Q: What does GGA-PBE give for cubic I6Rb2Sn ((001) biaxial strain, ε = +1.2%) (remark: doubtful: the gap is so narrow that the bands may be crossed or inverted)?
A: The theoretical E_g^dir is 0.142 eV.

Task: estimate the TPSS result for Al2O6PbZr (No. 155).
Answer: theoretical E_gap 2.13 eV

Task: estimate the PET-OMat-S (machine-learned potential) result for wurtzite-derived beta-CuGaO2 (remark: without LO-TO splitting).
Answer: highest Γ-point phonon frequency 654 cm⁻¹
As measured, CuGaO2 (rhombohedral delafossite, R-3m) has a highest zone-centre phonon of 729 cm⁻¹ (Raman spectroscopy).

Q: What does GGA-PBE give for Co3Li2NbO8 (No. 186)?
A: The directionally averaged hole effective mass (harmonic mean) is 3.810 m₀.

Q: What does HSE06@PBE give for CdHg2Te3 (No. 5) ((001) biaxial strain, ε = +2.4%)?
A: The theoretical E_gap is 1.24 eV.

Task: estimate the LDA (VWN) result for LiFeP (P4/nmm) (-1.5% uniaxial strain along [001]).
Answer: density of states N(E) averaged over approximately E_F ± 0.2 eV 0.504 states/eV per atom

Task: estimate the GGA-PBEsol result for Cd2Zr (No. 139) ((001) in-plane biaxial strain of +3%, no out-of-plane cell relaxation).
Answer: softest optical mode frequency at q = 0 (negative if unstable) 87.28 cm⁻¹

Task: estimate the PBE+D3(BJ) result for HfS6SnZr (No. 156) ((0001) biaxial strain, ε = +2%).
Answer: V/N 22.6 Å3/atom

Q: What does PBE+D3(BJ) give for ordered In0.25Ga0.75Te0.25Se0.75 (No. 156) ([1-100], [11-20] shear strain component = +1.2%)?
A: The E(ε) − E(0) is 0.338 meV/atom and the τ is 0.336 GPa.

Task: estimate the GGA-PBE result for ClPZn2 (No. 156).
Answer: theoretical E_gap 0.00 eV

Task: estimate the r2SCAN meta-GGA result for Sr2HfTiO6 (P4/mmm).
Answer: effective mass of electrons 0.70 m₀

Q: What does PET-OMat-S (machine-learned potential) give for ordered Cd0.75Zn0.25S (No. 215) ((001) biaxial strain, ε = -1%)?
A: The softest optical mode frequency at q = 0 (negative if unstable) is 55.06 cm⁻¹.

Task: estimate the rSCAN result for PbTiO3 (P4mm) (+2.4% biaxial strain in the (100) plane).
Answer: theoretical E_g^dir 2.397 eV

Task: estimate the PBE0@PBE result for Al3As2Sb (No. 156) (uniaxial strain ∥ [1-100]: +1.5%).
Answer: theoretical E_gap 1.57 eV

Q: What does DFT-LDA give for Y3Au4 (R-3) (on the lattice of Y3Pd4)?
A: The density of states N(E) averaged over approximately E_F ± 0.4 eV is 0.591 states/eV per atom.

Task: estimate the r²SCAN+D3(BJ) result for ordered Hf0.2Ti0.8S0.6Se1.4 (No. 156) ((0001) biaxial strain, ε = +2.4%).
Answer: strain perpendicular to the (0001) plane -1.531 %